Benchmark for heteromorphite (Pb7Sb8S19)

Volume. Calculations give 25.57 Å³/atom with r2SCAN+rVV10. Measurements give 25.47 Å³/atom (diffraction).

Band gap. Calculations give 1.30 eV with r2SCAN+rVV10. Measurements give 1.4 eV (heteromorphite).

Density. Calculations give 5.79 g/cm³ with r2SCAN+rVV10. In the lab it is 5.73 g/cm³ (heteromorphite, monoclinic, specific gravity of mineral).